First-principles data

Compound	Space group	Case	Functional	Remark	Atomic volume [Å³/atom]	experiment
ordered Cs0.5Rb0.5F2	Cmmm	-	PET-MAD-S 1.6 (machine-learned potential)	-	21	-
cobalt scandium oxide CoSc2O	R-3m	-	HSEsol	-	13	-
C6H10Br2N2Pt	P21/c	-	optB88-vdW	-	12	volume 12.18 Å³/atom (190 K, diffraction)
Hg4ZnSeTe4	R3m	ε_[0001] = -1%, uniaxial	Stillinger-Weber (force field)	-	31	-
CO2-III	Cmce	ε_[100] = +1.2%, uniaxial	HSE06+D3	-	15	unstrained CO2 (Pa-3): volume 14.82 Å³/atom (150 K, diffraction)
ordered Sn0.6Si0.4	R-3m	-	MACE-MPA-0 (machine-learned potential)	-	29	-
C8H9NSe	P-1	-	HSE06+D3(BJ)	doubtful: the cell isn't fully relaxed	10	-
Cs2TeO2F4	I4/mmm	at a pressure of 2 GPa	HSE06	doubtful: two programs disagree under PBEsol	20	-
B7N3P3As	Imm2	ε_[001] = +2.4%, uniaxial	PET-OMAD-S+D3(BJ) (machine-learned potential)	-	9	-
ordered In0.5Al0.5As	P3m1	-	r2SCAN+D3(BJ)-ATM	-	25	-
Cd3Zn5S6Te2	P3m1	-	HSE06	-	24	-
KHgPS4	I-4	-	AM05	-	30	-